Simulation summary

Task: estimate the HSE result for LiNbIrAl (space group F-43m).
Answer: volume 14.3 Å3/atom

Task: estimate the GGA-PBEsol result for MnZnS2 (space group P3m1) (spins alternating (10-11) planes).
Answer: volume 19.5 Å3/atom

Task: estimate the r²SCAN result for LiNbO3-type ZnTiO3 (+2.4% [0001] uniaxial strain).
Answer: volume 10.4 Å3/atom

Task: estimate the LDA result for C4H8N10O8 (space group P-1) (at 4.5 GPa).
Answer: volume 7.7 Å3/atom
When C4H8N10O8 (P-1) at ambient pressure is measured, the volume is 9.79 Å³/atom (296 K, diffraction).

Task: estimate the CHGNet 0.3.0 (machine-learned potential) result for IrRuZnGa (space group F-43m) (under biaxial strain of -2% in the (110) plane).
Answer: volume 13.8 Å3/atom

Q: What does PET-OMat-S (machine-learned potential) give for Zn2Hg2SSe3 (space group R3m)?
A: The volume is 26.1 Å3/atom.

Task: estimate the PET-MAD-S 1.6 (machine-learned potential) result for SrPd2In (space group Pmma) (under biaxial strain of -2% in the (001) plane).
Answer: volume 22.3 Å3/atom

Q: What does rev-vdW-DF2 give for LaSiTe3 (space group P-31m)?
A: The volume is 36.0 Å3/atom.

Q: What does r²SCAN give for InPO4 (space group P6222)?
A: The volume is 18.1 Å3/atom.
In the lab, InPO4 (Cmcm) shows a volume of 11.75 Å³/atom (diffraction).

Task: estimate the HSE result for MnNi2Ga3 (space group P4/mmm) (remark: not the ground state).
Answer: volume 13.0 Å3/atom

Q: What does EAM (force field) give for L10 NiPd (space group P4/mmm)?
A: The volume is 13.1 Å3/atom.

Q: What does vdW-DF2 give for Sn4Se5S3 (space group Pm)?
A: The volume is 28.5 Å3/atom.

Task: estimate the GGA-PBEsol result for NbCo4Ge6 (space group I-42m).
Answer: volume 14.3 Å3/atom

Task: estimate the MACE-MPA-0 (machine-learned potential) result for NbMnRuGa (space group F-43m) (under biaxial strain of -4.5% in the (001) plane).
Answer: volume 14.2 Å3/atom

Task: estimate the GGA-PBEsol result for HfTiFe3As2 (space group R3m).
Answer: volume 13.3 Å3/atom

Task: estimate the r²SCAN result for NiPdAuZn3 (space group I4/mmm) (under biaxial strain of +0.75% in the (110) plane).
Answer: volume 13.8 Å3/atom